When sinoite (disilicon dinitride oxide) is calculated with PBE, the volume is 12.3 Å³/atom. In the lab, Si2N2O (Cmc21) shows a volume of 11.82 Å³/atom (diffraction).